Crystal, Symmetry, Case, Functional, Result, measured
Ag2CuAl, P4/mmm, at 4 GPa, DFT (PBEsol), lowest optical phonon at the zone centre (negative if imaginary) 104.0 cm⁻¹, -
C15 V2Ta, "Fd-3m, no. 227", +2.4% biaxial strain in the (001) plane, PET-OMAD-S (machine-learned potential), lowest optical phonon at the zone centre (negative if imaginary) 132.6 cm⁻¹, -
cubic NbLaMg2O6, "Fm-3m, no. 225", -, SevenNet-l3i5 (machine-learned potential), lowest optical phonon at the zone centre (negative if imaginary) -273.7 cm⁻¹, -
hexagonal Mo2TiN3, "P6_3/mmc, no. 194", -, PET-OMat-S (machine-learned potential), lowest optical phonon at the zone centre (negative if imaginary) 88.39 cm⁻¹, -
orthorhombic ZrSnSr2O6, "Pmm2, no. 25", -, SevenNet-0 (machine-learned potential), lowest optical phonon at the zone centre (negative if imaginary) 42.56 cm⁻¹, -
tetragonal AlMg2Sr, "P4/mmm, no. 123", -, PET-MAD-S 1.6 (machine-learned potential), lowest optical phonon at the zone centre (negative if imaginary) 120.5 cm⁻¹, -
rhombohedral ordered Ge0.75Si0.25, "R3m, no. 160", -, DFT (r2SCAN), lowest optical phonon at the zone centre (negative if imaginary) 74.08 cm⁻¹, -
skutterudite cobalt triantimonide, -, -, DFT (PBE), lowest optical phonon at the zone centre (negative if imaginary) 76.15 cm⁻¹, -
tetragonal SiZr2NbO8, "P-4m2, no. 115", -, MACE-MPA-0 (machine-learned potential), lowest optical phonon at the zone centre (negative if imaginary) -178.8 cm⁻¹, -
alpha-magnesium antimonide, -, -1.5% biaxial strain in the (0001) plane, MACE-MPA-0+D3(BJ) (machine-learned potential), lowest optical phonon at the zone centre (negative if imaginary) 72.43 cm⁻¹, -
Na2MoO4, Fd-3m, +1% uniaxial strain along [001], DFT (PBEsol), lowest optical phonon at the zone centre (negative if imaginary) 109.2 cm⁻¹; mean electronic relative permittivity 2.933; long-wavelength refractive index (mean over directions) 1.713; birefringence (extraordinary less ordinary index) 0.005, "unstrained Na2MoO4 (Fd-3m): refractive index = 1.714 (powder, at 589 nm, grain immersion)"
monoclinic Al3Y2Sc3N8, "Cm, no. 8", -, MACE-MPA-0 (machine-learned potential), lowest optical phonon at the zone centre (negative if imaginary) -225.9 cm⁻¹, -
AlB2-type yttrium disilicide, -, +3% biaxial strain in the (0001) plane, DFT (PBE), lowest optical phonon at the zone centre (negative if imaginary) 150.3 cm⁻¹, -
hexagonal B2NP, "P-6m2, no. 187", -, DFT (LDA), lowest optical phonon at the zone centre (negative if imaginary) -238.5 cm⁻¹, -
CuAu-ordered Ga0.5Al0.5N, -, -1% biaxial strain in the (001) plane, vdW-DF, lowest optical phonon at the zone centre (negative if imaginary) 248.3 cm⁻¹, -
Li2O, Fm-3m, -, PBE+D3, lowest optical phonon at the zone centre (negative if imaginary) 469.3 cm⁻¹, -